- Ba$_3$Dy$_2$P$_4$S$_{16}$ (#60): HSE06+D3 E$_{form}$ -1.40 eV/atom
- β-NaFeO$_2$: MS2 E$_{form}$ -1.57 eV/atom [measured: formation enthalpy = -698.3 kJ/mol (orthorhombic, 298 K)]
- Cd2SiO4 (Fddd): optB88-vdW E$_{form}$ -2.02 eV/atom
- Ba3Tb2P4S16 (Pbcn): r²SCANh E$_{form}$ -1.42 eV/atom
- Sb5O7I (P21/c): r²SCAN0 E$_{form}$ -1.29 eV/atom
- KTA (KTiO(AsO$_4$)): r²SCAN0 E$_{form}$ -2.40 eV/atom
- BaTe$_4$O$_9$ (#15): r²SCAN+D3 E$_{form}$ -1.49 eV/atom
- CoS2 (Pa-3): BLYP E$_{form}$ -0.25 eV/atom [measured: formation enthalpy = -153.1 kJ/mol (298 K)]
- orthorhombic YFeO$_3$ (#62): PBE0 E$_{form}$ -2.78 eV/atom
- pyrite-type MnTe2 (Pa-3): MACE-MPA-0 (a learned potential that was trained on PBE), at its own relaxed structure and not DFT's E$_{form}$ -0.15 eV/atom [measured: formation enthalpy = -30 kcal/mol (298 K)]
- tetragonal TiBe$_{12}$: r²SCANh E$_{form}$ -0.16 eV/atom
- rhombohedral perovskite LaAlO$_3$: vdW-DF2 E$_{form}$ -3.63 eV/atom [measured: formation enthalpy = -3588 kJ/mol for La2Al2O6 (298 K)]
- Heusler Mn2VAl (Fm-3m): optB86b-vdW E$_{form}$ -0.32 eV/atom
- vacancy-ordered double perovskite Cs$_2$SnI$_6$: vdW-DF2 E$_{form}$ -0.96 eV/atom
- TlCr$_5$Se$_8$ (#12): r²SCAN, corrected for spin-orbit coupling E$_{form}$ -0.81 eV/atom
- α-CdSO4 (Pmn21): rVV10 E$_{form}$ -1.43 eV/atom [measured: formation enthalpy = -926.17 kJ/mol (298 K)]
- gamma-Ag$_2$WO$_4$: BEEF-vdW E$_{form}$ -1.30 eV/atom [measured: Ag2WO4 (phase not stated): formation enthalpy = -221.2 kcal/mol (298 K)]
- defect chalcopyrite HgIn$_2$Se$_4$: vdW-DF-cx E$_{form}$ -0.41 eV/atom
- CsCeCdSe$_3$ (#63): PBEsol E$_{form}$ -1.28 eV/atom
- CsCl-type ScCu: revPBE+D3 E$_{form}$ -0.25 eV/atom
- SbF$_3$ (#40): OFR2 E$_{form}$ -2.24 eV/atom [measured: formation enthalpy = -217.2 kcal/mol (298 K)]
- LiSrAlF$_6$ (LiSAF): r²SCAN+rVV10 E$_{form}$ -3.90 eV/atom
- AlB2-type MnB2 (P6/mmm): MS2 E$_{form}$ -0.30 eV/atom [measured: formation enthalpy = -94.14 kJ/mol (298 K)]
- spinel Co$_3$S$_4$: PBE+D3 (remark: D3 may have made this false) E$_{form}$ -0.55 eV/atom [measured: formation enthalpy = -358.99 kJ/mol, or -0.53152 eV/atom (298 K)]
- CoGa$_3$ (#136): optB88-vdW E$_{form}$ -0.23 eV/atom [measured: formation enthalpy = -117.6 kJ/mol, or -0.3047 eV/atom (powder, 298 K, direct synthesis calorimetry)]
- SnF$_4$ (#139): r²SCAN, corrected for spin-orbit coupling E$_{form}$ -2.62 eV/atom [measured: formation enthalpy = -1171 kJ/mol]
- L12 YPd3 (Pm-3m): MS2 E$_{form}$ -0.82 eV/atom [measured: formation enthalpy = -316 kJ/mol (direct synthesis calorimetry)]
- SrSn$_2$Se$_4$ (#43): PBEsol (remark: it relaxed far from the starting structure) E$_{form}$ -0.82 eV/atom
- GdRh2 (Fd-3m): PBE E$_{form}$ -0.71 eV/atom [measured: formation enthalpy = -196 kJ/mol (give or take 0.017, by direct synthesis calorimetry)]
- B33 HfPt (Cmcm): PBE+D3 E$_{form}$ -1.09 eV/atom [measured: formation enthalpy = -226 kJ/mol (experimental value quoted from Gachon et al.)]
- BaLa$_2$ZnO$_5$ (#140): r²SCAN0 E$_{form}$ -3.12 eV/atom
- L12 LuPt$_3$ (#221): HSEsol E$_{form}$ -1.17 eV/atom